Calculated properties

[r2SCAN+rVV10] orthorhombic Ta2SbO6F (Imma): formation energy from the elements = -2.64 eV per atom
[r2SCAN+rVV10] Na2BSO4F3 (P-1): formation energy from the elements = -2.47 eV per atom
[r²SCAN] cubic Y12Ni6Sn (Im-3): formation energy from the elements = -0.38 eV per atom
[r²SCAN] tetragonal LiSmS2 (I41/amd): formation energy from the elements = -2.07 eV per atom
[r²SCAN] MgCd (Pmma): formation energy from the elements = -0.10 eV per atom; vs lab value: formation enthalpy = -16 kJ/mol for MgCd (B19)
[revTPSS] Ti3AuN (Pm-3m): formation energy from the elements = -1.07 eV per atom
[r²SCAN] orthorhombic Hf3MnN (Cmcm): formation energy from the elements = -0.86 eV per atom
[r2SCAN+rVV10] rhombohedral Li2TcI6 (R-3): formation energy from the elements = -0.75 eV per atom
[r2SCAN+rVV10] rhombohedral ordered Ga0.5Al0.5Sb (R3m): formation energy from the elements = -0.22 eV per atom
[r²SCAN] Ba3LaO4 (C2/m): formation energy from the elements = -2.86 eV per atom
[r²SCAN] monoclinic Th5Co2 (C2/c): formation energy from the elements = -0.12 eV per atom
[r2SCAN+rVV10] tetragonal Mg23Zn8FeTe32 (P-42m): formation energy from the elements = -0.85 eV per atom
[r²SCAN] Al8Si (I4/mmm): formation energy from the elements = 0.06 eV per atom
[r²SCAN] Sc12Co5Al (Immm): formation energy from the elements = -0.21 eV per atom
[r²SCAN] trigonal Ti5TaC3 (P-3m1): formation energy from the elements = -0.72 eV per atom
[r2SCANh] cubic Ca24Ti3GeO32 (Pm-3m): formation energy from the elements = -3.21 eV per atom
[r²SCAN] Cd15TaO8Te8 (P1): formation energy from the elements = -0.81 eV per atom
[r2SCAN+rVV10] trigonal FeGa2F9 (P-3m1): formation energy from the elements = -2.80 eV per atom
[r2SCAN+rVV10] rhombohedral InCrO3 (R3c): formation energy from the elements = -2.16 eV per atom
[r2SCANh] Ag8PbCd15Ga8S32 (P1): formation energy from the elements = -0.74 eV per atom
[r²SCAN] cubic Ni2ZnSb (Fm-3m): formation energy from the elements = -0.08 eV per atom
[r²SCAN] tetragonal NiRhAl2 (P4/mmm): formation energy from the elements = -0.90 eV per atom
[r²SCAN] tetragonal NdRuGe (P4/nmm): formation energy from the elements = -0.72 eV per atom
[r²SCAN] Hg3TeSe2 (Imm2): formation energy from the elements = -0.23 eV per atom
[r²SCAN] monoclinic V4Al5 (C2/m): formation energy from the elements = -0.28 eV per atom
[r2SCAN0] rhombohedral Pd8Pt7WF48 (R-3): formation energy from the elements = -1.76 eV per atom
[r²SCAN] cubic La4Sb3 (I-43d): formation energy from the elements = -1.33 eV per atom; vs lab value: formation enthalpy = -832.1 kJ/mol (300 K, direct-reaction isoperibol calorimetry)
[r²SCAN] trigonal Ba5Nb4O15 (P-3m1): formation energy from the elements = -3.22 eV per atom
[r2SCAN+rVV10] MnNi3Ge2 (P63/mmc): formation energy from the elements = -0.29 eV per atom
[r2SCAN+rVV10] monoclinic Ag3Sn4Se8 (C2/m): formation energy from the elements = -0.34 eV per atom
[r²SCAN] orthorhombic Y2Ir3Si4 (Cmce): formation energy from the elements = -1.00 eV per atom
[r²SCAN] tetragonal Ti5Nb2O14 (P42/mnm): formation energy from the elements = -3.16 eV per atom